Calculated properties

Crystal  Space group  Case  observed  Functional  Remark  Calculated band gap [eV]
AlBN2  #8  (010) facet, 6.7 Å film  -  HSE06@PBE  -  3.17
C2GePb3  #156  (11-20) facet, 6.0 Å film  -  DFT (r2SCAN)  -  0.00
NbAs  I41md  (110) surface, 4.8 Å film  bulk NbAs (I41md): band gap 0 eV (a metal, no gap)  hybrid DFT (HSE06)  -  0.00
ZrTiO4  C2/m  -  ZrTiO4 (alloy, Pbcn): band gap 3.65 eV (diffuse reflectance at room temperature)  DFT (PBEsol)  -  2.60
MgSnN2 (magnesium tin nitride)  #187  (11-20) facet, 3.7 Å film  bulk MgSnN2 (alloy, Fm-3m): band gap 2.3 eV  WC  -  0.37
Sc3AlN4  P21/m  (010) surface, 7.7 Å film  -  DFT (PBEsol)  -  0.45
MoNTa  #129  -  -  DFT (LDA)  -  0.00
GeSc2Te4  I-4m2  (100) surface, 14.6 Å film  -  hybrid DFT (HSE06)  -  1.08
Si5Sn  #156  (11-20) facet, 8.0 Å film, hydrogen-capped  -  PBE0  -  2.48
MgS (magnesium sulfide)  -  thin (001)-oriented layer, about 10 Å thick, with Ca for the outermost Mg  -  DFT (PBEsol)  -  2.47
hexagonal gallium nitride  -  (10-10) facet, 8.4 Å film  bulk GaN (wurtzite, P63mc): band gap 3.44 eV (300 K)  HSE06@PBE  -  2.62
As6Ga4In4PSb  #6  -  -  r2SCAN+rVV10  doubtful: so small a gap may close between the k-points  0.05